Simulation summary

- ZrAs (Fm-3m): PBE electronic density of states near the Fermi level (within about 0.4 eV) 0.485 states/eV per atom
- stishovite (SiO2) (P42/mnm), (110) surface plane, t_film = 11.9 Å: HSE06@PBE E_vac − E_CBM 3.35 eV [experiment: SiO2 (amorphous): electron affinity = 0.9 eV (300 K, approximate)]
- GaAlO3 (R3c), (11-20) surface plane, t_film = 7.3 Å: PBEsol average nearest-neighbour interatomic distance 1.846 Å, separation of the film's two opposite outermost atomic planes 6.851 Å, minimum atomic pair distance r_min 1.759 Å
- Ba2ZrSnO6 (Fm-3m), V_Zr^× defect, simulation box of 40 atoms: PBE (remark: doubtful: the moment doesn't fit the electron count, so bands are partly filled on this k-mesh) calculated maximum bandgap in the neighbourhood of the Fermi energy 4.110 eV, calculated energy gap between occupied and unoccupied states 0.000 eV [experiment: undoped BaZr0.5Sn0.5O3 (alloy, Pm-3m): band gap = 4.2 eV (UV-vis diffuse reflectance at room temperature)]
- Ge3C (P3m1): PBEsol electronic density of states near the Fermi level (within about 0.4 eV) 0.164 states/eV per atom
- FeB (Pnma): r²SCAN net magnetic moment μ 1.04 μ_B/atom [experiment: saturation moment per atom = 0.549 μB (powder, magnetometry)]
- trigonal Te (P3121), (0001) surface plane, t_film = 8.0 Å: LDA E_surf 0.80 J m⁻²
- wurtzite ZnSe (P63mc), (10-10) surface plane, t_film = 7.0 Å: LDA (remark: doubtful: it includes the strain energy of another functional's geometry) E_surf 0.45 J m⁻² [experiment: ZnSe (F-43m): surface energy = 0.6 J/m² ((110) face, fracture energy, fracture experiments)]
- W2MoGe2Si4 (Imm2), (010) surface plane, t_film = 4.9 Å: PBE electronic density of states near the Fermi level (within about 0.2 eV) 0.490 states/eV per atom
- high-temperature clinoenstatite (MgSiO3), (001) surface plane, t_film = 9.8 Å: PBEsol calculated smallest direct gap 3.151 eV [experiment: bulk MgSiO3 (enstatite, Pbca): band gap = 8.8 eV (300 K, normal-incidence specular reflectance)]
- LaAgO2 (P63/mmc), (11-20) surface plane, t_film = 7.7 Å: PBE E_vac − E_CBM 1.85 eV
- Ga3P2As (P3m1), Fe_Ga defect (next to 4 P), 1-in-12 replacement: PBEsol (remark: doubtful: the moment doesn't fit the electron count, so bands are partly filled on this k-mesh) net spin magnetisation per cell 2.222 Bohr magnetons, maximum spin magnetic moment on a single atom 1.896 Bohr magnetons
- AgCu4Al5 (Cm), V_Cu^× defect (next to 2 Ag, 7 Al and 3 Cu), simulation box of 30 atoms: r²SCAN electronic density of states near the Fermi level (within about 0.4 eV) 0.199 states/eV per atom
- Heusler MnFe2Al (Fm-3m), Mo_Fe defect, 1-in-16 replacement: r²SCAN (remark: not the ground state; doubtful) substitution energy E_sub 0.21 eV
- Pb2F2ClBr (P4mm), neutral Pb-on-Br antisite, 24-atom cell: PBEsol calculated maximum bandgap in the neighbourhood of the Fermi energy 1.699 eV, calculated energy gap between occupied and unoccupied states 0.000 eV
- MgZn5O6 (P31m), (10-10) surface plane, t_film = 9.7 Å: PBEsol+D3 (remark: doubtful: it includes the strain energy of another functional's geometry) E_surf 1.58 J m⁻²
- GeSnO4 (Cmmm), Sb_Ge defect, 1-in-4 replacement: r²SCAN (remark: doubtful) substitution energy E_sub 1.75 eV
- SrCuP (P63/mmc): PET-OMAD-S (machine-learned potential) E_form -0.85 eV per atom
- gamma''-FeN, (110) surface plane, t_film = 8.9 Å: r²SCAN (remark: doubtful) E_surf 1.80 J m⁻²
- NbW2MoSe8 (Pmm2), S_Se defect (site 1 of 4), 1-in-16 replacement: PBE+D3(BJ) substitution energy E_sub -0.54 eV
- BaFe2S3 (Cmcm): MACE-MPA-0 (machine-learned potential) V/N 20.4 Å³/atom [experiment: volume = 21.70 Å³/atom (diffraction)]
- Al2InGaO6 (P-3m1): HSEsol calculated maximum bandgap in the neighbourhood of the Fermi energy 4.534 eV, calculated energy gap between occupied and unoccupied states 4.534 eV
- Mg2Cd2ZnHgTe6 (C2): HSE06 (remark: doubtful: it includes the strain energy of another functional's geometry) mixing energy relative to MgCdHgTe3 and MgCdZnTe3 in the Imm2 structure -0.611 meV per atom
- B3 AlAs: PBEsol+D3(BJ) V/N 22.3 Å³/atom [experiment: volume = 22.67 Å³/atom (diffraction)]
- RuCoAl (I4mm), (100) surface plane, t_film = 4.3 Å: PBEsol (remark: doubtful) electronic density of states near the Fermi level (within about 0.2 eV) 1.370 states/eV per atom, spin polarization ratio near the Fermi energy -12.07 %
- B2O3 (R-3c): LDA (remark: doubtful) hole conductivity effective mass (directional harmonic mean) 1.918 m_0
- tetragonal LaC2: PBEsol E_form -0.14 eV per atom [experiment: formation enthalpy = -17 kcal/mol (298 K)]
- In3P2As (P-3m1), Se_P defect, 1-in-8 replacement: rSCAN electronic density of states near the Fermi level (within about 0.4 eV) 0.377 states/eV per atom
- Li2GeSeS2 (Cc): PBEsol (remark: doubtful: it includes the strain energy of another functional's geometry) mixing energy relative to Li2GeS3 and Li2GeSe3 in the Cc structure 10.34 meV per atom
- AlN (F-43m), (110) surface, 13.9 Å film: r²SCAN IP 5.86 eV [experiment: AlN (P63mc): ionisation energy = 9.5 eV (air-exposed epitaxial film, unchanged after sputter and anneal, synchrotron ARUPS)]
- θ-Al2O3 (C2/m), V_O^× defect (site 2 of 3), 30-site supercell, μ_Al at the Al-rich limit: PET-OMat-S (machine-learned potential) E_f 1.12 eV
- As2Se3, sheet: PBE IP 5.09 eV